According to r²SCAN, MnSnSb in Fmmm has a bulk modulus of 59 GPa.

According to r²SCAN, InPd4Ta in C2/m has a bulk modulus of 146 GPa.

At the r²SCAN level, Sn5Co2Sc4 in P2/m shows a bulk modulus of 78 GPa.

At the r²SCAN level, Ru3Ta in P-6m2 shows a bulk modulus of 284 GPa.

As measured, TiTe2 (1T, CdI2-type trigonal, P-3m1) has a bulk modulus of 28.6 GPa (powder, high-pressure synchrotron XRD). At the r2SCAN+rVV10 level, TiTe2 in P63mc shows a bulk modulus of 29 GPa.

At the r²SCAN level, anti-CdI2-type dititanium monoxide shows a bulk modulus of 198 GPa.

According to r²SCAN, Sc8C3O3N in R-3m has a bulk modulus of 161 GPa.

At the r²SCAN level, Ir3Nd2Ge5 in Ibam shows a bulk modulus of 148 GPa.

At the r²SCAN level, Ta2CAs in P63/mmc shows a bulk modulus of 232 GPa.

According to r2SCAN+rVV10, TiAg2Cs2S4 in P42/mcm has a bulk modulus of 30 GPa.

At the r²SCAN level, Na2Se2O7 in P-1 shows a bulk modulus of 30 GPa.

At the r2SCAN+U level, orthorhombic dysprosium ferrite shows a bulk modulus of 197 GPa.